SnHgTl2Se4 (I-42m) | HSE06 | calculated min. direct gap: 1.13 eV | calculated E_g^SOC: 0.91 eV; vs experimental value: band gap = 1.26 eV
corundum-type Ta2Mg4O9 | HSE06 | calculated min. direct gap: 5.98 eV
LiBiO2 (Ibam) | HSE06 | calculated min. direct gap: 3.17 eV
Bi2Se2S (Pnma) | HSE06 | calculated min. direct gap: 1.56 eV
Ag2MgGeSe4 (I-4) | r2SCAN | calculated min. direct gap: 1.00 eV
SnZn2GeAs4 (I-4) | HSE06 | calculated min. direct gap: 0.83 eV | calculated E_g^SOC: 0.72 eV | density ρ: 5.35 g/cm^3 | formation energy ΔE_cp relative to the most competing phases: 5 meV per atom
AuK3Se2 (R-3c) | r²SCAN+rVV10 | calculated min. direct gap: 2.64 eV
Sr2(O2)F2 (C2/m) | HSE06 | calculated min. direct gap: 5.62 eV | calculated E_g^SOC: 5.37 eV
TaAu4SrBa8O16 (P1) | HSE06 | calculated min. direct gap: 1.62 eV
SnCu2Rb2Te4 (Fmm2) | HSE06 | calculated min. direct gap: 0.96 eV | calculated E_g^SOC: 0.77 eV
MgSeO4 (Cmcm) | HSE06 | calculated min. direct gap: 5.04 eV
YSeCl (Pmmn) | r2SCAN | calculated min. direct gap: 2.80 eV
NaAl(SO4)2 (C2/m) | HSE06 | calculated min. direct gap: 8.19 eV
SnCdSbP (Cc) | HSE06 | calculated min. direct gap: 0.59 eV | calculated E_g^SOC: 0.51 eV
AlCa2O3Cl (P4/nmm) | HSE06 | calculated min. direct gap: 6.61 eV | density ρ: 3.16 g/cm^3 | formation energy ΔE_cp relative to the most competing phases: 24 meV per atom
TaTlS3 (Pnma) | HSE06 | calculated min. direct gap: 0.95 eV; vs experimental value: band gap = 0.78 eV (chain structure of edge-sharing double octahedra, powder, optical measurement)